With isotropic Eliashberg theory in r2SCAN, we obtain for Zr6ZnBi2 (P-62m, No. 189) a T_c obtained from the isotropic Eliashberg equations with the r²SCAN functional of 0.0 K. Calculations on Ti2NbO6 (P-31m, No. 162) with r2SCAN+rVV10 yield a transport spin polarization (negative if minority spins dominate) of 98 %, a root mean square Fermi velocity of 1.58 10⁵ m/s, a smallest principal plasma frequency of 1.45 eV, a ρλ of 25.6 10⁻¹⁶ Ω m², a product of bulk resistivity and mean free path along the most favourable axis of 16.1 10⁻¹⁶ Ω m² and a product of bulk resistivity and mean free path along the least favourable axis of 36.4 10⁻¹⁶ Ω m². With r2SCAN, we obtain for PdTe (P42/mmc) a cell volume per atom of 27.3 Å3/atom. Measurements on PdTe (P63/mmc) find a volume of 21.17 Å³/atom (diffraction). With r2SCAN, we obtain for Al2BiP (I-42d, No. 122) a cell volume per atom of 25.5 Å3/atom. Calculations on kesterite Cu2ZnGeS4 with r2SCAN's bands fitted to HSE06's (with spin-orbit coupling) yield a HSE06+SOC band gap of the bands used of 1.95 eV. With r2SCAN, we obtain for K2NaTlO3 (P2_1/c, No. 14) a bulk modulus of 39 GPa. With r2SCAN+U+rVV10, we obtain for VMo2O6 (P4_2/mnm, No. 136) a total magnetic moment per atom of 0.56 Bohr magnetons per atom. With r2SCAN, with independent particles, we obtain for Nb3O (R-3c, No. 167) a thin-film extinction coefficient (k) at λ = 193 nm of 2.56, a refractive index n of the film at 193 nm of 1.07 and a film thickness required to reach an optical density of 3 at 193 nm of 43 nm.